HSE gives ScK<sub>3</sub>Cl<sub>6</sub> (R-3) (+1.6% uniaxial strain parallel to [0001]) (remark: without LO-TO splitting) a top zone-centre optical mode of 280 1/cm. r²SCAN predicts that Al<sub>2</sub>In<sub>3</sub>P<sub>3</sub>As<sub>2</sub> (R3m) (remark: without LO-TO splitting) has a top zone-centre optical mode of 438 1/cm. DFT-LDA gives AlCuNiZr (F-43m) (remark: without LO-TO splitting) a top zone-centre optical mode of 283 1/cm. PET-MAD-S 1.6 (machine-learned potential) gives Mo<sub>8</sub>W (I4/mmm) (remark: without LO-TO splitting) a top zone-centre optical mode of 231 1/cm. r²SCAN predicts that NiFe<sub>2</sub>Mn<sub>2</sub> (I4mm) (+0.5% uniaxial strain parallel to [001]) (remark: without LO-TO splitting) has a top zone-centre optical mode of 299 1/cm. rigid-ion Morse (force field) predicts that Sr2Mg3O5 (Immm) (-0.8% uniaxial strain along [001]) (remark: without LO-TO splitting) has a top zone-centre optical mode of 641 1/cm. GGA-PBEsol gives YTaN2O (Ima2) (remark: without LO-TO splitting) a top zone-centre optical mode of 911 1/cm. DFT-LDA predicts that Xe (P6<sub>3</sub>/mmc) (P = 3 GPa) (remark: without LO-TO splitting) has a top zone-centre optical mode of 94 1/cm. SevenNet-l3i5 (machine-learned potential) predicts that Al<sub>3</sub>GaSb<sub>3</sub>As (Pmm2) ((100)-plane biaxial strain: +1.5%, cell clamped out of plane) (remark: without LO-TO splitting) has a top zone-centre optical mode of 284 1/cm. SevenNet-0+D3(BJ) (machine-learned potential) predicts that Tl<sub>4</sub>LiF<sub>5</sub> (I4/m) (remark: without LO-TO splitting) has a top zone-centre optical mode of 478 1/cm. HSE gives Au<sub>4</sub>Rb<sub>6</sub>BrCl (I4/mmm) (remark: without LO-TO splitting) a top zone-centre optical mode of 105 1/cm. GGA-PBEsol predicts that gamma-TaNO (uniaxial ε_[001] = -4.5%, ε<sub>⊥</sub> = 0) (remark: without LO-TO splitting) has a top zone-centre optical mode of 1001 1/cm. In experiments on unstrained TaNO (P21/c), the highest zone-centre phonon is 835 cm⁻¹ (powder, Raman at ambient conditions). r2SCAN+rVV10 gives MoN<sub>2</sub>F<sub>4</sub> (P-1) (remark: without LO-TO splitting) a top zone-centre optical mode of 2415 1/cm. r²SCAN predicts that KSr2O6I (R-3) (remark: without LO-TO splitting) has a top zone-centre optical mode of 714 1/cm. GGA-PBEsol gives YLa<sub>3</sub>O (Pm-3m) (P = 2 GPa) (remark: without LO-TO splitting) a top zone-centre optical mode of 316 1/cm. GGA-PBEsol predicts that MgCuAl4 (C2/m) (on the lattice of MgAgAl4) (remark: without LO-TO splitting) has a top zone-centre optical mode of 314 1/cm.